Computed values

[hybrid DFT (HSE06)] In2ZnSiN4 [I-42m], using the ZnIn2GeN4 cell parameters: lowest zone-center optical phonon frequency (negative if imaginary) = 143.0 1/cm
[PET-OMat-S (machine-learned potential)] Ga3PSb2 [P3m1], sheared by +4.5% between the [0001] and [11-20] axes (remark: without LO-TO splitting): highest phonon wavenumber at q = 0 (without LO–TO splitting) = 325 1/cm
[DFT-PBEsol] α-tantalum, +1.2% uniaxial strain parallel to [111]: room-temperature resistivity = 12.9 μΩ-cm; vs experimental value: unstrained Ta (Im-3m): resistivity = 13.5 μΩ cm (bulk)
[DFT (r2SCAN)] PtB [P63/mmc]: cell volume per atom = 11.0 A^3/atom; vs experimental value: volume = 9.91 Å³/atom (diffraction)
[DFT (r2SCAN)] InHfSc2C [P4/mmm]: c-axis resistivity–mean free path product = 17.69 10⁻¹⁶ Ω m²
[r²SCAN+rVV10] Hf4S5Te3 [P3m1], using the Ti4S5Te3 cell parameters (remark: without LO-TO splitting): highest phonon wavenumber at q = 0 (without LO–TO splitting) = 359 1/cm
[hybrid DFT (HSE06)] InAl3As3N [Pm]: cell volume per atom = 20.2 A^3/atom
[DFT-PBEsol] Y3Sc2InN6 [P2/m]: enthalpy of formation = -1.51 eV/atom
[r²SCAN-L] ZrSe [P4/nmm]: density of states within about 0.2 eV of the Fermi energy = 0.657 states/eV per atom, avg. Fermi velocity vF = 2.796 10⁵ m/s
[MACE-MPA-0 (machine-learned potential)] LuCsO2 [P6_3/mmc]: compression modulus = 89 GPa
[DFT (r2SCAN)] SnMoHf [I4/mmm]: cell volume per atom = 20.3 A^3/atom
[rev-vdW-DF2] GaTa2C [R3m]: lowest zone-center optical phonon frequency (negative if imaginary) = 97.47 1/cm
[hybrid DFT (HSE06)] AlGaS2Se [Cm] (remark: without LO-TO splitting): highest phonon wavenumber at q = 0 (without LO–TO splitting) = 500 1/cm
[DFT-PBEsol] BaPdSi3 [I4mm]: density of states within about 0.2 eV of the Fermi energy = 0.361 states/eV per atom, unscreened plasma energy averaged over polarisation directions = 4.900 eV, Drude ħω_p (ab-plane component) = 5.380 eV, c-axis Drude plasma frequency = 3.763 eV, directionally averaged resistivity–mean free path product = 15.45 10⁻¹⁶ Ω m², basal-plane resistivity scaling figure of merit (ρ0λ) = 13.24 10⁻¹⁶ Ω m²
[optB88-vdW] BaSiF6 [R-3m]: cell volume per atom = 13.4 A^3/atom; vs experimental value: volume = 13.08 Å³/atom (diffraction)
[hybrid DFT (HSE06)] B5N2P2Sb [R3m]: cell volume per atom = 10.4 A^3/atom